| crystal | symmetry | system | theory | remark | result | measured |
|---|---|---|---|---|---|---|
| Co3 Ga2 Ge2 | Immm, orthorhombic | - | DFT (PBEsol) | - | density of states N(E) averaged over approximately EF ± 0.2 eV 0.540 states/eV per atom; Hill-averaged shear modulus GH 73.15 GPa; E_Hill 190.6 GPa; Hill-averaged Poisson ratio 0.303; aggregate compressional wave velocity VP 5.503 km/s; shear sound speed (polycrystalline) 2.927 km/s | - |
| GaSb (gallium antimonide) | - | under an applied pressure of 1.5 GPa | B3PW91 | - | theoretical energy band gap 1.18 eV | GaSb (zincblende, F-43m) at ambient pressure: band gap = 0.7 eV (300 K) |
| ordered Mg0.5Cd0.25Zn0.25Se0.75S0.25 | Amm2, orthorhombic | - | DFT (r2SCAN) | - | low-frequency dielectric constant 8.0 | - |
| ordered TaAs1.25P0.75 | P1, triclinic | - | DFT (PBEsol) | - | formation enthalpy -0.61 eV per atom | - |
| Al2 Ni1 Rh1 | Cmmm, orthorhombic | - | MACE-MPA-0 (machine-learned potential) | - | atomic volume 12.9 Å³/atom | - |
| ordered In0.5Al0.5Te | I4/mcm, tetragonal | - | DFT (r2SCAN) | - | formation enthalpy -0.47 eV per atom | - |
| Ag1 Br6 Cu1 | R-3, rhombohedral | - | hybrid DFT (HSE06) | doubtful: a missing or small moment may come from starting with too little spin, or none | density of states N(E) averaged over approximately EF ± 0.2 eV 0.559 states/eV per atom | - |
| Br6 Ga2 Pb1 | R3, rhombohedral | - | PET-OMat-S+D3(BJ) (machine-learned potential) | - | atomic volume 33.3 Å³/atom | - |
| ordered AgInTe0.5Se1.5 | C2, monoclinic | - | hybrid DFT (HSE06) | - | mean In–neighbor distance (4 nearest neighbors) 2.657 angstrom | - |
| Ga2 Hf1 Mo5 | P-4m2, tetragonal | - | PET-OMat-S (machine-learned potential) | - | Hill-averaged shear modulus GH 87.89 GPa; E_Hill 227.9 GPa; stiffness matrix element C11 352.9 GPa; stiffness matrix element C12 101.1 GPa; stiffness matrix element C13 114.8 GPa; stiffness matrix element C33 312.7 GPa | - |
| ordered Cd0.75Hg0.25S0.75Se0.25 | Amm2, orthorhombic | - | DFT (LDA) | doubtful: the gap is so narrow that the bands may be inverted | orientationally averaged effective hole mass (harmonic average) 0.095 m_e | - |
| K6 O1 Te2 | Fm-3m, cubic | - | MACE-MPA-0 (machine-learned potential) | - | aggregate compressional wave velocity VP 3.018 km/s; shear sound speed (polycrystalline) 1.809 km/s; Debye temperature (elastic) 180.0 K | - |
| ordered Cs0.5Na0.5C | Pmmn, orthorhombic | - | DFT (PBEsol) | - | mean electronic dielectric constant ε∞ 3.158; orientationally averaged refractive index in the long-wavelength limit 1.777 | - |
| Ni3 W1 | Pm-3m, cubic | - | HISS | - | net magnetic moment μ 0.53 Bohr magnetons per atom | - |
| PrAuPb | P63mc | - | WC | - | net magnetic moment μ 0.85 Bohr magnetons per atom | - |
| ZnTe (zinc telluride) | P3m1, trigonal | - | DFT (r2SCAN) | - | theoretical density 5.607 g cm⁻³; mean NN distance 2.646 angstrom; lattice parameter along the a axis 4.318 angstrom; cell parameter along the c axis 28.32 angstrom; avg. NN distance at the Te site (4 neighbors) 2.648 angstrom | ZnTe (zincblende, F-43m): density = 5.64 g/cm³ |